First-principles data

r2SCAN+SOC predicts that cubic Sc₂RuLi [Fm3̄m] (remark: doubtful: it includes the strain energy of another functional's geometry) has a formation enthalpy of -0.36 eV per atom. LDA predicts that rhombohedral ZrTaC₂ [R3̄m] (1:1 superlattice) has a calculated E_gap of 0.00 eV. PET-OMAD-S (machine-learned potential) predicts that tetragonal ordered Ba₂Zn₀.₅Cd₀.₅ [P4/nmm] (2:2 superlattice) has a Hill-averaged shear modulus G_H of 11.89 GPa, an E_Hill of 27.63 GPa, a ν_H of 0.162, a longitudinal sound speed in the polycrystalline material of 2.481 km s⁻¹, a v_t (polycrystal) of 1.576 km s⁻¹ and a Debye temperature derived from elastic moduli of 148.4 K. r²SCAN predicts that orthorhombic LaYIr₂As₂ [Pmm2] (2:2 superlattice) has a V/N of 21.2 Å^3/atom. LDA predicts that tetragonal CuCo₂Sn [P4/mmm] has an electronic density of states near the Fermi level (within about 0.4 eV) of 1.224 states/eV per atom, a degree of spin polarisation around E_F of -45.61 % and a highest spin magnetic moment among all atomic sites of 0.519 μ_B. PBEsol predicts that tetragonal Zr₄NiCo [I422] has an electronic density of states near the Fermi level (within about 0.4 eV) of 1.175 states/eV per atom. HSE06 gives tetragonal ordered MnAl₀.₅In₀.₂₅Ga₀.₂₅ [P4/mmm] (1:1 superlattice) (remark: doubtful: it includes the strain energy of another functional's geometry) a formation enthalpy of 0.11 eV per atom. PET-OMat-S (machine-learned potential) gives monoclinic Mg₂Cd₂Hg₂S₄TeSe [Cm] (2:2 superlattice) a formation enthalpy of -0.65 eV per atom. HSE12+SOC predicts that hexagonal Hf₂HgN [P6₃/mmc] has a V/N of 16.5 Å^3/atom. mBEEF predicts that a two-dimensional (2D) nanosheet of BSe (bilayer, 0° twist, Se atop Se) has an electron affinity (EA) of 2.98 eV. r²SCAN gives orthorhombic Rh₅Pb [Cmmm] a formation enthalpy of 0.06 eV per atom. AM05 predicts that tetragonal Sc₂Ti₂GaGe [P4mm] (1:1 superlattice) (remark: doubtful: the run may have ended in a false, metastable or unconverged electronic or spin state) has a net magnetization of 0.00 Bohr magnetons per atom. r²SCAN gives tetragonal CaLaTeSe [P4/mmm] (1:1 superlattice) an electronic density of states near the Fermi level (within about 0.4 eV) of 0.386 states/eV per atom. PET-OMat-S (machine-learned potential) gives tetragonal HfIn₃ [I4/mmm] a bulk modulus B of 79 GPa. HSE06 predicts that NbSe [P-6m2] has a calculated E_gap of 0.00 eV. PBEsol+DMFT predicts that Pd3Sn [Pmmn] has a largest long-lived d-shell local moment in the paramagnetic state of 0.015 μ_B, a max. d-shell μ_inst of 0.673 μ_B and a m*/m_band of 1.032. r²SCAN predicts that rock-salt NbC [Fm-3m] has an electronic density of states near the Fermi level (within about 0.4 eV) of 0.352 states/eV per atom. PBEsol+DMFT predicts that trigonal V₂Cr₂GaSnC₂ [P3m1] (1:1 superlattice) has a largest long-lived d-shell local moment in the paramagnetic state of 0.599 μ_B, a max. d-shell μ_inst of 2.015 μ_B and a m*/m_band of 1.382. MACE-MPA-0 (machine-learned potential) gives Pb2H2O2ClBr [P3m1] a Hill-averaged shear modulus G_H of 11.69 GPa, an E_Hill of 31.81 GPa, a stiffness matrix element C11 of 54.63 GPa, a stiffness matrix element C12 of 31.14 GPa, a stiffness matrix element C13 of 27.95 GPa and a stiffness matrix element C33 of 58.77 GPa. TM predicts that a two-dimensional (2D) nanosheet of Po₃Bi₂ (bilayer, one layer rotated by 180°, Po directly above Po) has an electron affinity (EA) of 4.38 eV. mBEEF gives SrZnPF [P4/nmm] an energy at which optical absorption first reaches 10 per micrometre of 3.238 eV, a reflectivity at 589 nm of 22.67 %, a RI at 589 nm of 2.818, an optical constant k at λ = 589 nm of 0.007, a RI at 193 nm of 0.882 and an optical constant k at λ = 193 nm of 2.272. r²SCAN predicts that Th2CuAgAsPO2 [Pm] (2 + 2 superlattice) has a V/N of 17.1 Å^3/atom. HSE06+D3 predicts that a sheet of NiO2 (two layers, parallel, O over a deeper O) has an ionization potential of 9.68 eV. PET-OMat-S (machine-learned potential) predicts that orthorhombic Ni₄Si [Cmmm] has a V/N of 11.7 Å^3/atom. PBEsol gives Na2Cu2BrClI2 [P3m1] (2 + 2 superlattice) a V/N of 29.1 Å^3/atom. rMS-RPBEl predicts that CrCu3 [Pm-3m] (remark: not the ground state) has a net magnetization of 1.09 Bohr magnetons per atom. PBEsol gives cubic TiMnCoGa [F4̄3m] a net magnetization of 0.23 Bohr magnetons per atom. When GeO2 (P42/mnm) is measured, the volume is 9.20 Å³/atom (diffraction). r²SCAN predicts that rutile GeO₂ [P4₂/mnm] has a V/N of 9.3 Å^3/atom. r²SCAN gives tetragonal CaCdO₂ [P4/mmm] (3:3 superlattice) a V/N of 13.4 Å^3/atom. PBEsol+D3 gives tetragonal Sr₂Mg₂BiSb [I4mm] (1:1 superlattice) (remark: doubtful: it includes the strain energy of another functional's geometry) a formation enthalpy of -0.78 eV per atom. r2SCAN+D3(BJ) predicts that trigonal ordered Hf₀.₅Ti₀.₅Br₃ [P3̄1m] has a formation enthalpy of -1.71 eV per atom. PBEsol predicts that tetragonal SrLi₂O₂ [I4₁/amd] has a formation enthalpy of -2.08 eV per atom.